Formula	Space group	Case	Functional	Remark	Result	expt.
intermetallic Fe2GaAl	Fm-3m, No. 225	neutral missing iron atom, 32-atom simulation cell, with respect to the elemental phases	PET-OMat-S (machine-learned potential)	-	formation enthalpy 0.36 eV	-
enargite-type Cu3PSe4	-	gallium dopant on a copper site (site 1 of 2), 1 of 12 replaced	PBE0	-	calculated largest energy gap near the Fermi level 0.734 eV; calculated energy of the lowest unoccupied state relative to the highest occupied state 0.734 eV	undoped Cu3PSe4 (Pmn21): band gap 1.35 eV (optical band gap)
intermetallic Zr2IrZn(100)	P21/m, No. 11	10.1 Å thick film	LDA	-	mean density of states in a window of roughly ±0.2 eV centred on E_F 0.805 states/eV per atom	-
Sn2Si5CGe6	P1, No. 1	neutral interstitial copper atom, simulation box of 28 atoms	HSE	-	calculated energy of the lowest unoccupied state relative to the highest occupied state 0.095 eV; net spin magnetization integrated over the cell 1 μ_B; maximum local spin moment 0.113 μ_B	-
LaZr2Ga2	I4/mmm	neutral La interstitial, 25-atom cell, from the pure elements	MACE-MPA-0 (machine-learned potential)	-	formation enthalpy 1.97 eV	-
Ta4GaTe4Se4	F-43m, No. 216	germanium dopant on a gallium site, 1 of 4 replaced	r²SCAN	-	energy of substitution 1.33 eV	-
BeCd4SSe4	R3m, No. 160	neutral interstitial hydrogen atom, 40-atom simulation cell, with respect to the elemental phases	r2SCAN+rVV10	-	formation enthalpy 2.22 eV	-
magnesium zinc oxide (Mg3Zn5O8)	R3m, No. 160	yttrium dopant on a magnesium site (site 3 of 3), 1 of 9 replaced	BEEF-vdW	doubtful: it includes the strain energy of another functional's geometry	energy of substitution -0.26 eV	-
intermetallic Fe2Ni3	C2/m, No. 12	-	r²SCAN	-	atomic volume 11.1 Å^3/atom	-
BiSb3Se6	P21/m	S substituting for Se (site 4 of 6), 1 in 24	GGA-PBEsol	-	calculated largest energy gap near the Fermi level 0.278 eV; calculated energy of the lowest unoccupied state relative to the highest occupied state 0.278 eV	-
Ti2CuAl3	P63/mmc	neutral Al vacancy, 36-atom cell, from the pure elements	GGA-PBEsol	-	formation enthalpy 2.43 eV	-
intermetallic Hf5AlPb2	-	(101)-cut slab, around 7 Å in thickness	TM	-	mean density of states in a window of roughly ±0.2 eV centred on E_F 0.915 states/eV per atom	-
intermetallic Ta4Pd(010)	Fmmm, No. 69	9.0 Å thick film	rev-vdW-DF2	-	mean density of states in a window of roughly ±0.2 eV centred on E_F 0.996 states/eV per atom	-
intermetallic Ni3Al2	Fdd2, No. 43	-	GGA-PBEsol	-	atomic volume 11.5 Å^3/atom	-
barium magnesium iron hydride (BaMg2FeH8)	P-3m1, No. 164	-	r²SCAN	-	calculated largest energy gap near the Fermi level 1.921 eV; calculated energy of the lowest unoccupied state relative to the highest occupied state 1.921 eV	-
lead telluride (PbTe2)	Pa-3, No. 205	(001)-oriented surface, 15.3 Å thick film	GGA-PBEsol	-	surface energy per unit area 0.17 J m-2	-